Ag5Si in P-62m by SevenNet-l3i5 (machine-learned potential) (remark: without LO-TO splitting) → top zone-centre optical mode 153 cm^-1
LaSbO4 in I4_1/a by SevenNet-l3i5 (machine-learned potential) → enthalpy of formation -2.34 eV/atom
Sn4TeSeS6 in R3m by r²SCAN+SOC → atomic volume 25.5 Å3/atom
Ni2Ag3 in R-3m by HSE06 (remark: doubtful) → atomic volume 15.4 Å3/atom
ZnAg4La in Cmmm by MACE-MPA-0 (machine-learned potential) → Voigt–Reuss–Hill shear modulus 27.41 GPa, E_VRH 72.54 GPa, Poisson's ratio (Hill) 0.323, polycrystalline P-wave velocity 3.547 km s⁻¹, transverse acoustic velocity vT in polycrystalline form 1.813 km s⁻¹, θD from the mean sound velocity 218.8 K
TiNbTa4 in F-43m by TPSS → density of states N(E) averaged over approximately EF ± 0.2 eV 1.681 states/eV per atom
Al8PtNi3 in Pm-3m by BEEF-vdW → B0 114 GPa
Li2Rb2SeTe in P4mm by TPSSh → calculated minimum vertical band gap 3.147 eV
Ti4NbWAl6 in C2/m by r²SCAN → ρ 5.484 g/cc, average nearest-neighbour interatomic distance 2.767 Å, lattice parameter along the a axis 7.901 Å, unit-cell edge length b 8.197 Å, lattice parameter c 6.215 Å, β (conventional cell) 108.5 °
NbMoSi4 in C2/m by r²SCAN → lattice parameter along the a axis 8.629 Å, unit-cell edge length b 3.229 Å, lattice parameter c 6.498 Å, ρ 5.959 g/cc, average nearest-neighbour interatomic distance 2.631 Å, β (conventional cell) 112.0 °
ZrTe in P-6m2, +2.4% (10-10) biaxial strain, out-of-plane dimension fixed by rSCAN → density of states N(E) averaged over approximately EF ± 0.2 eV 0.151 states/eV per atom, average Fermi velocity 2.799 10⁵ m/s, E(ε) − E(0) 20.05 meV/atom, half-trace of the in-plane stress tensor (compression negative) 5.285 GPa
InGa3P4 in R3m by PBEsol → atomic volume 21.4 Å3/atom
InGaF4 in C2/c by r²SCAN → calculated minimum vertical band gap 2.312 eV
GaP in P42/mnm by SCAN (remark: doubtful: it includes the strain energy of another functional's geometry) → energy difference ΔE with respect to the zincblende phase 91.01 meV/atom
NiPtAl2 in P4/mmm by r²SCAN → calculated VBM–CBM gap 0.00 eV
SrAsH in P2_1/m, +0.8% (010) biaxial strain by LAK → atomic volume 23.4 Å3/atom
Ta3ZrW2 in P4/mmm, +2% uniaxial strain along [001] by r²SCAN → calculated VBM–CBM gap 0.00 eV
Sn2Si3 in Imm2, on the lattice of Ge2Si3 by r²SCAN → density of states N(E) averaged over approximately EF ± 0.2 eV 0.076 states/eV per atom
Mo2NbC2 in R-3m by OFR2 → enthalpy of formation -0.34 eV/atom
hexagonal CoMnGe in P6_3/mmc, +1.6% (10-10) biaxial strain by PBEsol → magnetic moment per atom 0.95 Bohr magnetons per atom [experiment: CoMnGe (hexagonal Ni2In-type, P63/mmc): saturation moment per atom = 0.9267 μB (literature measurement)]
AlGa3N3As in R3m by HISS → calculated VBM–CBM gap 0.76 eV
Sc3SiSe2 in Immm by HISS → density of states N(E) averaged over approximately EF ± 0.4 eV 0.266 states/eV per atom
Mo3VTa2 in P4/mmm by r²SCAN-L → atomic volume 16.1 Å3/atom
AlNb3 in P4/mmm by r²SCAN → lattice parameter along the a axis 3.396 Å, lattice parameter c 6.054 Å, ρ 7.269 g/cc, average nearest-neighbour interatomic distance 2.836 Å, average distance d_avg from Nb to the 8 nearest atoms 2.841 Å [experiment: AlNb3 (A15, Pm-3n): density = 7.3 g/cm³]